First-principles data

Q: What does HSE06 give for L12 Rh₃Nb (biaxially strained by -2% in the (111) plane) (remark: without LO-TO splitting)?
A: The highest optical phonon frequency at Γ is 270 cm^-1.

Q: What does r2SCAN give for Mo₃TiSi₂C₆ (P3m1) (remark: without LO-TO splitting)?
A: The highest optical phonon frequency at Γ is 766 cm^-1.

Task: estimate the PET-OMAD-S (machine-learned potential) result for AlIn₃As₂Sb₂ (P3m1) (under uniaxial strain of +2% in the [0001] direction, other dimensions fixed) (remark: without LO-TO splitting).
Answer: highest optical phonon frequency at Γ 323 cm^-1

Q: What does rVV10 give for Bi₃SbS₃Te₃ (Pm) (-0.8% strain applied along the [010] axis) (remark: without LO-TO splitting)?
A: The highest optical phonon frequency at Γ is 218 cm^-1.

Q: What does PBEsol give for ScHfMo4 (F-43m) (at 5 GPa) (remark: without LO-TO splitting)?
A: The highest optical phonon frequency at Γ is 350 cm^-1.

Q: What does PBEsol give for Ti₂ScB₆ (P6/mmm) (remark: without LO-TO splitting)?
A: The highest optical phonon frequency at Γ is 911 cm^-1.

Task: estimate the PBEsol result for LiCaRuGa3 (R3m) (-0.75% biaxial strain in the (0001) plane) (remark: without LO-TO splitting).
Answer: highest optical phonon frequency at Γ 344 cm^-1

Q: What does PBEsol give for CoMnHfGe (F-43m) (remark: without LO-TO splitting)?
A: The highest optical phonon frequency at Γ is 263 cm^-1.

Q: What does r2SCAN give for FeMn₂C₆As₆ (P-31m) (remark: without LO-TO splitting)?
A: The highest optical phonon frequency at Γ is 1124 cm^-1.

Task: estimate the PBEsol result for Sn₅Ge₄Pb₃ (Cm) (remark: without LO-TO splitting).
Answer: highest optical phonon frequency at Γ 223 cm^-1

Q: What does PBEsol give for Co₂B (I4/mcm) (biaxially strained by -0.8% in the (001) plane) (remark: without LO-TO splitting)?
A: The highest optical phonon frequency at Γ is 539 cm^-1.

Task: estimate the r2SCAN result for Ag₃LiNa₂C₆ (R32) (remark: without LO-TO splitting).
Answer: highest optical phonon frequency at Γ 2011 cm^-1

Task: estimate the PBEsol result for TaGaSrSe₅ (C2/c) (remark: without LO-TO splitting).
Answer: highest optical phonon frequency at Γ 293 cm^-1

Task: estimate the rVV10 result for Sn₂HfS₂Se₄ (P3m1) (remark: without LO-TO splitting).
Answer: highest optical phonon frequency at Γ 302 cm^-1

Task: estimate the HSE06 result for CoCuGa2 (I-4m2) (remark: without LO-TO splitting).
Answer: highest optical phonon frequency at Γ 234 cm^-1

Task: estimate the r2SCAN result for cubic HgTe (F-43m) (biaxially strained by +1.2% in the (001) plane) (remark: without LO-TO splitting).
Answer: highest optical phonon frequency at Γ 100 cm^-1
Experimentally, HgTe (zinc blende, F-43m) has a highest zone-centre phonon of 116 cm⁻¹ (film, 1.5 K, resonant Raman scattering).

Q: What does PET-OMat-S (machine-learned potential) give for Li3TaO4 (I-42m) (on the lattice of Li3VO4) (remark: without LO-TO splitting)?
A: The highest optical phonon frequency at Γ is 830 cm^-1.

Task: estimate the vdW-DF3-opt1 result for TlSiS3 (P-31m) (+1% biaxial strain in the (0001) plane) (remark: without LO-TO splitting).
Answer: highest optical phonon frequency at Γ 509 cm^-1

Task: estimate the HSE06 result for Cu₅ZrSb (P4/mmm) (remark: without LO-TO splitting).
Answer: highest optical phonon frequency at Γ 211 cm^-1

Task: estimate the PBEsol result for AuLa₂LiO₂Se₂ (P-4m2) (biaxially strained by +0.8% in the (001) plane) (remark: without LO-TO splitting).
Answer: highest optical phonon frequency at Γ 427 cm^-1

Task: estimate the MACE-MPA-0 (machine-learned potential) result for Mg2CdZn2O5 (I-4m2) (remark: without LO-TO splitting).
Answer: highest optical phonon frequency at Γ 553 cm^-1

Q: What does PET-OMat-S (machine-learned potential) give for Ba4Zn3AgGe4 (I-42m) (remark: without LO-TO splitting)?
A: The highest optical phonon frequency at Γ is 156 cm^-1.

Q: What does r2SCAN give for Mn₂B (I4/mcm) (remark: without LO-TO splitting)?
A: The highest optical phonon frequency at Γ is 637 cm^-1.

Q: What does r2SCAN give for rutile SnO₂ (P4₂/mnm) (biaxially strained by -3% in the (110) plane) (remark: without LO-TO splitting)?
A: The highest optical phonon frequency at Γ is 843 cm^-1.
As measured, unstrained SnO2 (rutile, P42/mnm) has a highest zone-centre phonon of 782 cm⁻¹ (single crystal, B2g).